[DFT (PBEsol)] SrSb2Ta2O9 [I4/mmm], at 4 GPa: V/N = 12.5 A^3/atom
[DFT (PBE)] Pb3FeLa5 [P6_3/mcm]: V/N = 31.8 A^3/atom
[DFT (PBEsol)] wurtzite AlSb [P63mc], -1.2% biaxial strain in the (11-20) plane: V/N = 28.7 A^3/atom; vs experimental value: unstrained AlSb (F-43m): volume 28.86 Å³/atom (diffraction)
[DFT (PBE)] SnO2 [P4_2/nmc]: V/N = 12.0 A^3/atom; vs experimental value: SnO2 (P42/mnm): volume 11.92 Å³/atom (diffraction)
[DFT (PBEsol)] Cd5ZnTe6 [P31m]: V/N = 32.8 A^3/atom
[DFT (PBEsol)] BaSbCl [Cc]: V/N = 36.0 A^3/atom
[PET-OMAD-S (machine-learned potential)] Ga7As6Sb [I-4m2]: V/N = 23.5 A^3/atom
[WC] Fe [Im-3m]: V/N = 11.0 A^3/atom; vs experimental value: volume 11.76 Å³/atom (298 K, diffraction)
[PET-OMat-S (machine-learned potential)] Pd2BaSb2 [P4/mmm]: V/N = 25.9 A^3/atom
[SevenNet-0 (machine-learned potential)] In4N3F3 [C2]: V/N = 14.5 A^3/atom
[DFT (PBEsol)] cristobalite-type BPO4 [I-4], (001) biaxial strain, ε = -1.6%: V/N = 10.4 A^3/atom; vs experimental value: unstrained BPO4 (I-4): volume 10.38 Å³/atom (diffraction)
[PBE+U] ZrNiNaO4 [Imma]: V/N = 12.9 A^3/atom
[DFT (PBEsol)] Si2C3 [I-4m2], +2.4% uniaxial strain parallel to [001]: V/N = 9.5 A^3/atom
[PET-OMAD-S (machine-learned potential)] Ru5Nb4Ti [P4/mmm]: V/N = 15.2 A^3/atom
[DFT-LDA] ordered InP0.5Sb0.5 [P3m1], P = 3 GPa: V/N = 27.5 A^3/atom
[DFT (PBE)] ordered Al0.75Ga0.25N [C2/m], P = 6 GPa: V/N = 8.6 A^3/atom
[DFT-LDA] InGaAsSb [R3m], P = 1 GPa: V/N = 27.5 A^3/atom
[DFT (PBE)] CdPb2S2Se [P3m1]: V/N = 25.7 A^3/atom
[DFT (PBE)] hcp Sr [P63/mmc]: V/N = 55.3 A^3/atom; vs experimental value: Sr (Fm-3m): volume 56.32 Å³/atom (diffraction)
[GFN1-xTB (tight binding)] ordered In0.5Al0.5P [P-4m2], (001) biaxial strain, ε = -0.8%: V/N = 23.6 A^3/atom
[revPBE] HfAl2BaO6 [R32], P = 4 GPa: V/N = 11.1 A^3/atom
[r2SCAN meta-GGA] Hf2N2O [P2_1/m]: V/N = 12.3 A^3/atom
[DFT (PBEsol)] ordered W0.25Mo0.75N [P-6m2], -1.5% uniaxial strain parallel to [0001]: V/N = 9.8 A^3/atom
[DFT-LDA] CuS [P63mc]: V/N = 16.5 A^3/atom; vs experimental value: CuS (P63/mmc): volume 17.01 Å³/atom (diffraction)
[DFT (PBEsol)] Co2Rh [P-3m1], (0001) biaxial strain, ε = +1%: V/N = 11.8 A^3/atom
[PET-OMat-S (machine-learned potential)] Al2EuSi2 [P-3m1]: V/N = 21.5 A^3/atom; vs experimental value: volume 21.98 Å³/atom (293 K, diffraction)
[rVV10] MoSTe [P3m1], (0001) biaxial strain, ε = +2%: V/N = 22.9 A^3/atom
[r2SCAN meta-GGA] AuNb [P4/nmm]: V/N = 17.8 A^3/atom
[DFT (PBEsol)] VMoN2 [P3m1], -0.5% biaxial strain in the (0001) plane: V/N = 9.1 A^3/atom
[DFT (PBEsol)] Cr2Sc [P6_3/mmc]: V/N = 14.3 A^3/atom
[PET-OMAD-S (machine-learned potential)] ZrMo5N6 [C2/m]: V/N = 10.1 A^3/atom
[CHGNet 0.3.0 (machine-learned potential)] Ti2SnZrPb2Sr2O12 [I4mm], (110) biaxial strain, ε = -2%: V/N = 13.2 A^3/atom